Computed values

HfPbO3 [Pbam] / BLYP (remark: of the electrons alone, at long wavelengths) / refractive index 2.41 / birefringence 0.0574
Ti2Nd2O7 [P21] / RPBE (remark: of the electrons alone, at long wavelengths) / refractive index 2.30 / birefringence 0.138
Ti2La2O7 [P21], r2SCAN-optimized structure / r2SCAN with independent particles and HSE06's gap, at 589 nm / refractive index 2.24 / birefringence 0.0592
2H-MoSe2 / r2SCAN0 (remark: of the electrons alone, at long wavelengths) / refractive index 3.36 / birefringence 1.55 [lab value: refractive index 4.22, size of the birefringence 1.44 (layered, uniaxial, at 1550 nm, optically negative, spectroscopic ellipsometry)]
chalcopyrite GaAgS2 [I-42d], structure from r2SCAN with the rVV10 vdW correction / r2SCAN (remark: of the electrons alone, at long wavelengths) / refractive index 2.50 / birefringence 0.0672 [lab value: refractive index 2.4 (chalcopyrite), size of the birefringence 0.054 (ne < no)]
cubic PbF2 / B3LYP (remark: of the electrons alone, at long wavelengths) / refractive index 1.72 / birefringence 0.000 [lab value: refractive index 1.7545 (β, at 706.52 nm, 291.65 K)]
NdPO4 [P21/c] / r2SCAN0 (remark: of the electrons alone, at long wavelengths) / refractive index 1.75 / birefringence 0.0586 [lab value: refractive index 1.795 (monazite, at 589 nm, middle principal value, natural mineral)]
wolframite-type WNiO4 / revPBE (remark: of the electrons alone, at long wavelengths) / refractive index 2.79 / birefringence 0.173
α-GeSe [Pnma], structure from r2SCAN with the rVV10 vdW correction / r2SCAN+rVV10 with independent particles and r2SCAN+rVV10's gap (remark: at long wavelengths) / refractive index 3.67 / birefringence 0.0905 [lab value: refractive index 4.25 (at 589 nm)]
perovskite ZnKF3 / BLYP (remark: of the electrons alone, at long wavelengths) / refractive index 1.53 / birefringence 0.000 [lab value: refractive index 1.53 (at 589 nm)]
zincblende CdTe [F-43m], structure relaxed with r2SCAN+D4 / r2SCAN (remark: of the electrons alone, at long wavelengths) / refractive index 2.74 / birefringence 0.000 [lab value: refractive index 2.84 (at 1000 nm, wavelength approximate)]
ZrSiO4 [I41/amd] / PBEsol (remark: of the electrons alone, at long wavelengths) / refractive index 2.05 / birefringence 0.0554 [lab value: refractive index 1.923 (zircon, at 589 nm, approximate), size of the birefringence 0.055 (zircon, single crystal, visible)]
rocksalt LiBr / r2SCAN+D3 (remark: of the electrons alone, at long wavelengths) / refractive index 1.81 / birefringence 0.000 [lab value: refractive index 1.784 (cubic, at 589 nm)]
rocksalt PbSe [Fm-3m] / HSE06 (remark: of the electrons alone, at long wavelengths) / refractive index 4.03 / birefringence 0.000 [lab value: refractive index 4.74 (at 10420 nm)]
Ga2SrS4 [Fddd], structure from r2SCAN with the rVV10 vdW correction / r2SCAN (remark: of the electrons alone, at long wavelengths) / refractive index 2.21 / birefringence 0.218
Dy3Ga5O12 [Ia-3d] / r2SCANh (remark: of the electrons alone, at long wavelengths) / refractive index 1.92 / birefringence 0.000
VYO4 [I41/amd] / r2SCAN0 (remark: of the electrons alone, at long wavelengths) / refractive index 1.90 / birefringence 0.164 [lab value: refractive index 2.1 (tetragonal, single crystal, average index), size of the birefringence 0.23 (tetragonal, single crystal, at 589 nm)]
ilmenite NiTiO3 [R-3] / B3LYP (remark: of the electrons alone, at long wavelengths) / refractive index 2.30 / birefringence 0.155
CsCl-type TlCl / HSEsol (remark: of the electrons alone, at long wavelengths) / refractive index 2.26 / birefringence 0.000 [lab value: refractive index 2.22]
BiSbTeSe2 [R3m] / r2SCAN+D3 (remark: of the electrons alone, at long wavelengths) / refractive index 4.58 / birefringence 1.14
Ba5Ta4O15 [P-3m1], on the r2SCAN structure / r2SCAN with independent particles and HSE06's gap, at 589 nm / refractive index 2.11 / birefringence 0.0851
cubic SnTe / HSEsol (remark: of the electrons alone, at long wavelengths) / refractive index 7.28 / birefringence 0.000 [lab value: refractive index 6.5 (at 1000 nm, 298 K)]
SnCaSiO5 [C2/c] / r2SCAN (remark: of the electrons alone, at long wavelengths) / refractive index 1.79 / birefringence 0.0477 [lab value: refractive index 1.784 (malayaite, at 589 nm, single value given for biaxial mineral)]
Bi2O2Se [I4/mmm] / r2SCANh (remark: of the electrons alone, at long wavelengths) / refractive index 3.20 / birefringence 0.378